First-principles data

1. SnO₂, P-for-O substitution in a sheet, 12.5% P doping: r2SCAN (remark: doubtful: the cells may be in different spin or electronic states, so their differences needn't come from the stated change) calculated largest eigenvalue gap in the neighborhood of the Fermi level 1.745 eV, calculated electronic gap between occupied and empty levels 0.000 eV
2. InGaAl₂N₄ in Pm, #6, Hg-for-Ga substitution, 1 of 4 replaced: SCAN calculated largest eigenvalue gap in the neighborhood of the Fermi level 1.803 eV, calculated electronic gap between occupied and empty levels 0.000 eV
3. Pb₂ZrTiO₆ in Imm2, #44, neutral Zr-on-Ti antisite defect, 40-atom simulation cell: PBE calculated largest eigenvalue gap in the neighborhood of the Fermi level 2.672 eV, calculated electronic gap between occupied and empty levels 2.672 eV
4. WSeS in P3̄m1, #164, neutral Se-site vacancy (site 2 of 2), 36-atom simulation cell: GFN1-xTB (tight binding) calculated largest eigenvalue gap in the neighborhood of the Fermi level 0.619 eV, calculated electronic gap between occupied and empty levels 0.619 eV [experimental value: WSeS (P3m1): optical gap = 1.9 eV (film, 1 layer, 0 K, photoluminescence)]
5. LaYTa2O8 in P2, neutral O interstitial, 24-atom cell: PBEsol calculated largest eigenvalue gap in the neighborhood of the Fermi level 3.715 eV, calculated electronic gap between occupied and empty levels 3.715 eV
6. Hf₃ZrO₈ in Pmm2, #25, neutral O-site vacancy (site 5 of 6), 24-atom simulation cell: PBE0@PBE calculated largest eigenvalue gap in the neighborhood of the Fermi level 3.352 eV, calculated electronic gap between occupied and empty levels 2.607 eV
7. GaAlN₂ in Cm, #8, neutral Al-on-Ga antisite defect (site 1 of 3), 48-atom simulation cell: HSE06 calculated largest eigenvalue gap in the neighborhood of the Fermi level 4.079 eV, calculated electronic gap between occupied and empty levels 4.079 eV
8. Ba₂OI₂ in Ibam, #72: PBE+D3 calculated largest eigenvalue gap in the neighborhood of the Fermi level 3.050 eV, calculated electronic gap between occupied and empty levels 3.050 eV
9. BaSr₂P₂O₈ in R3̄m, #166, Pb-for-Sr substitution, 1 of 4 replaced: vdW-DF-cx calculated largest eigenvalue gap in the neighborhood of the Fermi level 3.986 eV, calculated electronic gap between occupied and empty levels 3.986 eV
10. BaSrTi₂O₆ in I4mm, #107: HSE06 calculated largest eigenvalue gap in the neighborhood of the Fermi level 3.272 eV, calculated electronic gap between occupied and empty levels 3.272 eV [experimental value: Ba0.5Sr0.5TiO3 (alloy, Pm-3m): optical gap = 3.96 eV (film)]
11. WMo3S8 in Pmm2, neutral S-on-Mo antisite (site 3 of 3), 24-atom cell: PBE+D3(BJ) calculated largest eigenvalue gap in the neighborhood of the Fermi level 0.311 eV, calculated electronic gap between occupied and empty levels 0.049 eV
12. SrSe in I4/mmm, #139, ε_biaxial = +3%, strain plane (001): HSE06+D3(BJ) calculated largest eigenvalue gap in the neighborhood of the Fermi level 3.087 eV, calculated electronic gap between occupied and empty levels 3.087 eV [experimental value: unstrained SrSe (NaCl structure, Fm-3m): band gap = 3.81 eV (2 K, indirect, X-Gamma)]